Formula & Space group & Case & Method & Volume [Å³ per atom] & lab value \\
\hline
C3H9In & P42/n & at 1.5 GPa & HSE06+D3(BJ) & 8.7 & C3H9In (P42/n) at ambient pressure: volume = 10.27 Å³/atom (100 K, diffraction) \\
Ti2MoAl & P4/mmm & - & MACE-MPA-0 (machine-learned potential) & 16.3 & - \\
C$_{6}$H$_{3}$Cl$_{2}$NO$_{2}$ & P2$_{1}$/m & - & PET-OMat-S+D3(BJ) (machine-learned potential) & 12.6 & volume = 13.26 Å³/atom (293 K, diffraction) \\
CuSb & P2$_{1}$/m & at 2 gigapascals & PBEsol & 17.9 & - \\
MnCaNa$_{2}$P$_{2}$O$_{8}$ & P$\bar{3}$m1 & - & PBEsol & 11.6 & - \\
TaMnNi$_{2}$O$_{6}$ & R3 & - & PBEsol & 10.0 & - \\
Hg$_{3}$SnS$_{4}$ & I$\bar{4}$2m & - & SevenNet-0 (machine-learned potential) & 28.6 & - \\
TeSe$_{3}$O & P1 & at 2 gigapascals & PBEsol & 22.0 & - \\
SrMg2Ir4Si4 & I-42m & at 5 GPa & MACE-MPA-0 (machine-learned potential) & 17.6 & - \\
BaAgCuAs2 & P4/nmm & - & HSE06 & 21.5 & - \\
body-centered cubic lithium & - & - & WC & 20.7 & volume = 21.61 Å³/atom (293 K, diffraction) \\
CsCl-type lead telluride & - & at 4.5 gigapascals & LDA & 26.8 & PbTe (Fm-3m) at ambient pressure: volume = 33.36 Å³/atom (120 K, diffraction) \\